First-principles data

- CdP2 (space group #33): DFT-PBE calculated band gap 1.42 eV; vs measured: CdP2 (P43212): band gap = 2.06 eV (single crystal, 300 K)
- cubic ZrPbO3, at 6 GPa: HSE06@PBE calculated band gap 3.49 eV
- cubic perovskite CaCsCl3, biaxially strained by -1.5% in the (110) plane: DFT-PBEsol calculated band gap 5.19 eV
- LiCuTa2O6 (space group R3): DFT-PBE calculated band gap 1.14 eV
- La2InAl2Sb (space group Imm2), -3% biaxial strain in the (001) plane: DFT-PBE calculated band gap 0.00 eV
- Ga3PAs2 (space group #44): PBE0@PBE calculated band gap 1.97 eV
- WMoS4 (space group P-6m2), +3% biaxial strain in the (0001) plane, other dimensions held: PBE0@PBE calculated band gap 1.56 eV; vs measured: unstrained WMoS4 (alloy, P63/mmc): band gap = 1.4 eV (photoluminescence at ambient conditions)
- wurtzite GaN (space group P63mc), +2.4% uniaxial strain along [1-100], other dimensions held: HSE06@PBE calculated band gap 2.98 eV; vs measured: unstrained GaN (wurtzite, P63mc): band gap = 3.4 eV (optical)
- TiZrS4 (space group #164), biaxially strained by +3% in the (0001) plane: DFT-HSE06 (remark: doubtful: the step to a band edge, which was taken from another method's bands, may not hold here) calculated band gap 0.88 eV
- Sb2Te3 (space group #166), biaxially strained by +2% in the (0001) plane: WC calculated band gap 0.00 eV; vs measured: unstrained Sb2Te3 (rhombohedral, R-3m): band gap = 0.3 eV
- Ge4Si (space group C2/m), +1.6% biaxial strain in the (100) plane, other dimensions held: GFN1-xTB (tight binding) calculated band gap 0.23 eV; vs measured: unstrained Ge0.8Si0.2 (diamond, random alloy, Fd-3m): band gap = 0.85 eV (300 K)
- Ti2SrBaO6 (space group #38), uniaxially strained by +1.5% along [010]: rev-vdW-DF2 calculated band gap 1.76 eV; vs measured: Ba0.5Sr0.5TiO3 (alloy, Pm-3m): optical gap = 3.96 eV (film)
- KIF2 (space group #166): PBE0 calculated band gap 4.80 eV
- AlNiCu2 (space group #216), cell parameters taken from Cu2NiSn: DFT-r2SCAN calculated band gap 0.00 eV
- MgSnO2 (space group #74), biaxially strained by +3% in the (001) plane: DFT-PBE calculated band gap 1.57 eV
- Hf2SrSnO6 (space group #38): HSE06@PBE calculated band gap 4.50 eV
- HgZn4S5 (space group #119): DFT-PBE calculated band gap 1.18 eV
- InB2N3 (space group #36), +1.5% equibiaxial strain in (100), other strain components zero: DFT-PBEsol calculated band gap 0.51 eV
- Al2AsSb (space group #156), uniaxially strained by +3% along [1-100]: DFT-r2SCAN calculated band gap 0.43 eV
- ZnCd2MgS4 (space group #6), biaxially strained by +2.4% in the (001) plane: DFT (LDA) calculated band gap 1.33 eV
- Ag2V3S6Te (space group P-62m): DFT (LDA) calculated band gap 0.00 eV
- Ga3Al3As5Sb (space group P3m1), +2% biaxial strain in the (0001) plane, other dimensions held: DFT-HSE06 calculated band gap 0.52 eV
- L12 Co3Nb (space group #221), biaxially strained by -3% in the (001) plane: DFT-PBEsol calculated band gap 0.00 eV
- Sn3Ge5Se7Te (space group #6): TASK calculated band gap 1.11 eV